Computed values

Within DFT-PBEsol, GaTlZnO4 (R3m, #160) is found to have a volume of 12 Å³ per atom. Within PET-OMat-S (machine-learned potential), β-MoSi2 (P6222) is found to have a volume of 14 Å³ per atom. Experimentally, MoSi2 (I4/mmm) has a volume of 13.42 Å³/atom (diffraction). Within DFT-PBE, S (Pm-3m, #221) is found to have a volume of 17 Å³ per atom. Experiment gives S (Fddd) a volume of 26.15 Å³/atom (293 K, diffraction). Within DFT (LDA), AlGaO3 (R3m, #160) (remark: doubtful: it relaxed to a cell whose proportions differ from the given one's by over 8%) is found to have a volume of 10 Å³ per atom. Within DFT (LDA), HgCsSbSe3 (Cmc2_1, #36) is found to have a volume of 30 Å³ per atom. Al2In3AsSb4 (Imm2, #44) was studied in PET-OMAD-S (machine-learned potential), where its volume equals 31 Å³ per atom. CsSnI2Br perovskite (P4/mmm) was studied in rSCAN, where its volume equals 46 Å³ per atom. Cd5STe4 (R3m) was studied in Stillinger-Weber (force field), where its volume equals 32 Å³ per atom. In3Ga2AlN6 (P3m1) was studied in PET-MAD-S 1.6 (machine-learned potential), where its volume equals 13 Å³ per atom. CsRb3Br2I2 (I4mm) was studied in DFT-PBEsol, where its volume equals 39 Å³ per atom. Within DFT-PBEsol, FeCu4Al5 (P4/mmm) is found to have a volume of 13 Å³ per atom. Zr3SiC4 (P6_3mc, #186) was studied in DFT-PBE, where its volume equals 14 Å³ per atom. Sn4Cs2Cl5Br5 (Cm, #8) was studied in DFT-PBEsol, where its volume equals 31 Å³ per atom. BAlP2 (R3m, #160) was studied in DFT-PBEsol, where its volume equals 16 Å³ per atom. Within DFT-PBEsol, CuAgS (Cmcm, #63) is found to have a volume of 18 Å³ per atom. In the lab, it shows a volume of 18.00 Å³/atom (diffraction). KCaCO3F (P-6m2) was studied in DFT-r2SCAN, where its volume equals 14 Å³ per atom. Experimentally, it has a volume of 14.34 Å³/atom (295 K, diffraction). InZrN2 (P4/mmm, #123) was studied in DFT-r2SCAN, where its volume equals 13 Å³ per atom. Within DFT-PBE, W2MoTa2HfC6 (Pm, #6) is found to have a volume of 11 Å³ per atom. Pb3S2Se (I4/mmm, #139) was studied in MACE-MPA-0 (machine-learned potential), where its volume equals 28 Å³ per atom. Hf2S (P6_3/mmc, #194) was studied in MACE-MPA-0 (machine-learned potential), where its volume equals 20 Å³ per atom. Within MACE-MPA-0 (machine-learned potential), antifluorite Li2Se (Fm-3m) is found to have a volume of 18 Å³ per atom. In experiments on it, the volume is 18.05 Å³/atom (diffraction). Si5Ge3 (P-43m, #215) was studied in DFT-PBEsol, where its volume equals 21 Å³ per atom. Within CHGNet 0.3.0 (machine-learned potential), ZnTiMoO6 (Cm) is found to have a volume of 12 Å³ per atom. Al3NiRu (I4mm, #107) was studied in DFT-r2SCAN, where its volume equals 13 Å³ per atom. Ti3ZrO8 (Cmmm, #65) was studied in r2SCAN+rVV10, where its volume equals 11 Å³ per atom. ZnCuNi2 (Fm-3m, #225) was studied in PET-OMat-S (machine-learned potential), where its volume equals 12 Å³ per atom. Within DFT-r2SCAN, rock-salt SnSe is found to have a volume of 27 Å³ per atom. Experiment gives it a volume of 27.27 Å³/atom (diffraction). Within DFT-PBE, SnPb2Cs4GeI12 (Pm, #6) is found to have a volume of 48 Å³ per atom. Within SevenNet-l3i5 (machine-learned potential), beta-SbO2 (C2/c) is found to have a volume of 14 Å³ per atom. Measurements on it find a volume of 12.66 Å³/atom (diffraction). Within DFT-PBE, HfTi3N4 (Cmmm) is found to have a volume of 10 Å³ per atom. Within DFT-PBEsol, Ba4Te3S (Pm-3m, #221) is found to have a volume of 40 Å³ per atom. Within DFT-r2SCAN, BAl3P4 (Cc) is found to have a volume of 18 Å³ per atom.